DFT results

Calculations on CdHgSe2 (P-4m2) (on the lattice of ZnHgSe2) with HSEsol yield a theoretical minimum vertical band gap of 0.814 eV.
Experiment gives unstrained ZnS (F-43m) a volume of 19.09 Å³/atom (diffraction). Calculations on sphalerite (ZnS) ((001) biaxial strain, ε = -1%) with DFT-PBEsol yield an average volume per atom of 19.2 Å^3/atom.
In the lab, VB2 (P6/mmm) shows a Debye temperature of 850 K (calorimetric, low-temperature specific heat). Calculations on VB2 (P63/mmc) with r2SCAN+rVV10 yield a stiffness matrix element C33 of 627.4 GPa, a stiffness matrix element C44 of 252.8 GPa, a ν (Hill average) of 0.158, a polycrystalline longitudinal elastic wave velocity v$_l$ of 11.15 km s⁻¹, a speed of sound (shear waves, polycrystal) of 7.102 km s⁻¹ and a Θ$_D$ (elastic) of 1150 K.
Calculations on TaVWN3 (Amm2) with PET-OMAD-S (machine-learned potential) yield a formation energy per atom of -1.03 eV/atom.